DFT results

At the PBEsol+D3 level, AgInSSe (#24) (remark: doubtful: the gap is so narrow that the bands may be crossed or inverted) shows a computed VBM–CBM gap of 0.02 eV.

At the GGA-PBEsol level, Ce$_{2}$BiO$_{2}$ (#139) ((100)-plane biaxial strain: +3%) shows an average volume per atom of 20.9 Å³/atom. As measured, unstrained Ce2BiO2 (I4/mmm) has a volume of 22.35 Å³/atom (diffraction).

At the HSE06@PBE level, zinc-blende ZnS (#216) ((001)-plane biaxial strain: +1.2%) shows a computed VBM–CBM gap of 3.04 eV. As measured, unstrained ZnS (β, F-43m) has a band gap of 3.54 eV (300 K).

At the PET-OMat-S (machine-learned potential) level, PdNiB$_{2}$ (#31) shows a lowest zone-center optical phonon frequency (negative if imaginary) of 115.1 cm^-1.

At the rev-vdW-DF2 level, Sn$_{2}$OH$_{2}$ (#12) (biaxially strained by +1.5% in the (010) plane, cell otherwise fixed) shows an average nearest-neighbor distance of 2.003 angstrom, a minimum distance from Sn to its nearest neighbors of 1.920 angstrom and a first-shell Sn bond distance (max.) of 2.193 angstrom.

According to GGA-PBEsol, Ba$_{2}$ZrSnO$_{6}$ (#123) has a length of lattice vector a of 4.166 angstrom, a c lattice constant of 8.260 angstrom, a mass per unit volume of 6.726 g/cm3, an average nearest-neighbor distance of 2.238 angstrom, a minimum distance from Sn to its nearest neighbors of 2.047 angstrom and a first-shell Sn bond distance (max.) of 2.083 angstrom.

At the GGA-PBE level, Sr2ZrNbO6 (P4/mmm) shows a D(E) averaged from about 0.2 eV below to about 0.2 eV above E$_{F}$ of 0.229 states/eV per atom.

According to HSE03, a two-dimensional structure of gallium selenide has an electron affinity of 3.74 eV.